{"formula": "AuIn2", "sg": "Fm-3m", "xc": "SCAN", "atomic volume [Å³ per atom]": 22.8, "expt.": "volume = 22.91 Å³/atom (diffraction)"}
{"formula": "B33 HfPt", "sg": "Cmcm", "xc": "AM05", "lattice constant a [Å]": 3.334, "unit cell dimension b [Å]": 10.223, "unit cell dimension c [Å]": 4.267}
{"formula": "smithsonite (ZnCO3)", "sg": "R-3c", "xc": "DFT-HSE06", "lattice constant a [Å]": 4.658, "unit cell dimension c [Å]": 15.111, "expt.": "a = 4.653, c = 15.025 Å (calcite type (smithsonite), 299 K, X-ray diffraction)"}
{"formula": "KAg2PS4", "sg": "I-42m", "xc": "B3LYP", "atomic volume [Å³ per atom]": 24.7, "expt.": "volume = 22.56 Å³/atom (diffraction)"}
{"formula": "A15 V3Sn", "sg": "Pm-3n", "xc": "r²SCAN+D3", "formation energy per atom [eV per atom]": -0.15, "expt.": "formation enthalpy = -66.9 kJ/mol (cubic, 298 K)"}
{"formula": "marcasite-type RuSb2", "sg": "Pnnm", "case": "on the r2SCAN structure", "xc": "r²SCAN with independent particles and HSE06's gap, where absorption reaches 1 per μm", "remark": "by direct transitions alone, 0.58 eV above the indirect gap", "calculated Eg^opt [eV]": 1.07, "expt.": "band gap = 0.29 eV (marcasite, single crystal, electrical resistivity)"}
{"formula": "zinc-blende CuBr", "xc": "PBE0", "calculated bandgap energy [eV]": 2.84, "expt.": "band gap = 2.94 eV (298 K)"}
{"formula": "tetragonal BiOCl", "sg": "P4/nmm", "xc": "vdW-DF-cx", "formation energy per atom [eV per atom]": -1.42, "expt.": "formation enthalpy = -365.3 kJ/mol (E0_1 type, 298 K)"}
{"formula": "MAX-phase V2GeC", "xc": "SCAN", "remark": "without LO-TO splitting", "highest optical phonon frequency at Γ [cm⁻¹]": 675}
{"formula": "Ti2InC", "sg": "P63/mmc", "xc": "RPBE", "atomic volume [Å³ per atom]": 15.6}
{"formula": "wurtz-stannite AgCd2GaS4", "case": "on the r2SCAN structure", "xc": "DFT-HSE06", "calculated Eg^dir [eV]": 2.22, "expt.": "band gap = 2.28 eV (single crystal, 297 K, optical absorption edge)"}
{"formula": "Cs2AgBiBr6", "sg": "Fm-3m", "xc": "revPBE", "atomic volume [Å³ per atom]": 40.3}
{"formula": "SrCu2O2", "sg": "I41/amd", "xc": "rev-vdW-DF2", "atomic volume [Å³ per atom]": 14.7}
{"formula": "Cr2SiO4", "sg": "Fddd", "xc": "vdW-DF-cx", "calculated Eg^dir [eV]": 1.73}
{"formula": "cubic perovskite BaIrO3", "xc": "DFT-PBEsol", "longitudinal sound speed [km/s]": 5.38, "transverse sound velocity vt [km/s]": 2.73, "T_Debye [K]": 389, "expt.": "BaIrO3 (3C): Debye temperature = 335 K (calorimetric, low-temperature specific heat)"}
{"formula": "LiGaS2", "sg": "Pna21", "xc": "HSE06+D3", "atomic volume [Å³ per atom]": 19.1, "expt.": "volume = 20.01 Å³/atom (diffraction)"}
{"formula": "K2PdSe10", "sg": "Pbam", "xc": "DFT-PBE", "atomic volume [Å³ per atom]": 31.9}
{"formula": "TiOCl", "sg": "Pmmn", "xc": "PBE+D3", "polycrystalline shear modulus G [GPa]": 32.1, "tensile modulus (isotropic) [GPa]": 76.9, "Poisson's ratio (polycrystalline average)": 0.197, "C11 [GPa]": 150, "C12 [GPa]": 7.2, "C13 [GPa]": 16.4}
{"formula": "lanthanum silicide (La5Si3)", "sg": "I4/mcm", "xc": "B3LYP", "net magnetic moment μ [Bohr magnetons per atom]": 0.03}
{"formula": "calcium iridium oxide (CaIrO3)", "sg": "Cmcm", "xc": "SCAN", "atomic volume [Å³ per atom]": 11.2, "expt.": "volume = 11.31 Å³/atom (205 K, diffraction)"}
{"formula": "lutetium silicide (Lu5Si3)", "sg": "P6_3/mcm", "xc": "rVV10", "lattice constant a [Å]": 8.230, "unit cell dimension c [Å]": 6.154, "expt.": "a = 8.21, c = 6.14 Å (Mn5Si3 type)"}
{"formula": "AlB2-type LuB2", "sg": "P6/mmm", "xc": "r²SCANh", "atomic volume [Å³ per atom]": 11.2, "expt.": "volume = 11.26 Å³/atom (diffraction)"}
{"formula": "ytterbium boride (YbB6)", "sg": "Pm-3m", "xc": "rVV10", "atomic volume [Å³ per atom]": 10.0}
{"formula": "ZrSiS", "sg": "P4/nmm", "xc": "DFT (LDA)", "C33 [GPa]": 251, "C44 [GPa]": 92.7, "C66 [GPa]": 145}